{"compound": "Zn4Si2O7(OH)2", "space_group": "Cm", "method": "r²SCAN", "average volume per atom [Å3/atom]": 13}
{"compound": "zirconium vanadium oxide (ZrV3O9)", "space_group": "Cc, #9", "method": "r²SCAN+U", "average volume per atom [Å3/atom]": 17}
{"compound": "magnesium vanadium oxide (MgV4O10)", "space_group": "Amm2, #38", "method": "r²SCAN+U", "average volume per atom [Å3/atom]": 14}
{"compound": "hafnium platinum antimonide (Hf3Pt4Sb4)", "space_group": "P-43m, #215", "method": "r²SCAN", "average volume per atom [Å3/atom]": 23}
{"compound": "K2GeAs2", "space_group": "Ibam, #72", "method": "r²SCAN+rVV10", "average volume per atom [Å3/atom]": 30, "experiment": "volume = 30.58 Å³/atom (diffraction)"}
{"compound": "Co3Ga2Sn2", "space_group": "Immm", "method": "r²SCAN", "average volume per atom [Å3/atom]": 15}
{"compound": "Al2SiTe", "space_group": "I-42d, #122", "method": "HSE06", "average volume per atom [Å3/atom]": 26}
{"compound": "Mn2Al intermetallic", "space_group": "I4/mmm, #139", "method": "r²SCAN", "average volume per atom [Å3/atom]": 14}
{"compound": "Sr3Ni4In4 intermetallic", "space_group": "I-43m, #217", "method": "LDA", "average volume per atom [Å3/atom]": 21}
{"compound": "Mg3ZrCu8", "space_group": "P3m1", "method": "r²SCAN", "average volume per atom [Å3/atom]": 14}
{"compound": "MgCdGe2P4", "space_group": "I-4, #82", "method": "r²SCAN", "average volume per atom [Å3/atom]": 22}
{"compound": "strontium zinc tin selenide (SrZnSnSe4)", "space_group": "Ama2, #40", "method": "r²SCAN+rVV10", "average volume per atom [Å3/atom]": 28}
{"compound": "zinc telluride", "space_group": "P6_422, #181", "method": "r²SCAN+rVV10", "average volume per atom [Å3/atom]": 25, "experiment": "ZnTe (F-43m): volume = 28.08 Å³/atom (diffraction)"}
{"compound": "zirconium silicide (Zr3Si2)", "space_group": "P4/mbm, #127", "method": "r²SCAN", "average volume per atom [Å3/atom]": 19}
{"compound": "mercury cadmium selenide (HgCd3Se4)", "space_group": "P-43m, #215", "method": "r²SCAN+rVV10", "average volume per atom [Å3/atom]": 29}
{"compound": "lithium nickel manganese oxide (Li4Ni3Mn3O12)", "space_group": "P-1, #2", "method": "r²SCAN+U", "average volume per atom [Å3/atom]": 9}